Formula & Symmetry & System & Functional & Result & measured \\
\hline
Mn2Fe3 & C2/c, No. 15 & - & DFT (r2SCAN) & mean atomic volume 13.3 Å³ per atom & - \\
Li8Sb2Te & Immm & - & DFT (r2SCAN) & bulk modulus B 30 GPa & - \\
Li2HgGeSe2S2 & C2, No. 5 & - & DFT (r2SCAN) & mean atomic volume 22.9 Å³ per atom & - \\
BaCd & Pm-3m, No. 221 & - & the RPA on formation and cohesion (on r2SCAN's orbitals) & cohesive energy in the random-phase approximation 1.72 eV per atom; E_f (RPA) -0.31 eV per atom & - \\
L12 trititanium aluminide & - & - & DFT (r2SCAN) & bulk modulus B 109 GPa & Ti3Al (P63/mmc): bulk modulus = 113 GPa \\
Dy4Mg3Co2(100) surface & P2/m, No. 10 & - & DFT (r2SCAN) & E_surf 0.93 J/m^2 & - \\
titanium oxide sulfate & Pnma, No. 62 & - & TASK & TASK-calculated energy separation between the lowest direct gap and the fundamental gap 0.00 eV & - \\
Ti3GaO & Cmcm, No. 63 & - & DFT (r2SCAN) & bulk modulus B 166 GPa & - \\
Ba2SrTeO6 & C2/m, No. 12 & - & DFT (r2SCAN) & E_f -2.56 eV per atom & - \\
CaNi5 & P6/mmm & (30-31) surface & DFT (r2SCAN) & E_surf 1.79 J/m^2 & - \\
BaBi2O6 & P-31m & - & r2SCAN, of the electrons alone, at long wavelengths & optical index n 1.996; refractive index anisotropy (Δn) 0.282 & - \\
ScCrF6 & Fm-3m, No. 225 & - & DFT (r2SCAN) & E_f -3.69 eV per atom & - \\
KInSe2 & I4/mcm & - & hybrid DFT (HSE06) & calculated lowest direct bandgap 2.72 eV & KInSe2 (C2/c): band gap = 2.71 eV (film, UV/visible spectroscopy) \\
Cu2GaBS4 & I-4, No. 82 & - & r2SCAN+rVV10 & net magnetic moment μ 0.00 μB/atom & - \\
ZrTiAs & I4/mmm, No. 139 & - & OFR2 & E_f -1.06 eV per atom & - \\
Li4Mn3O8 & C2/m, No. 12 & - & r2SCAN+U & crystal density 4.01 g/cc; energy relative to the most stable decomposition products 56 meV atom⁻¹ & - \\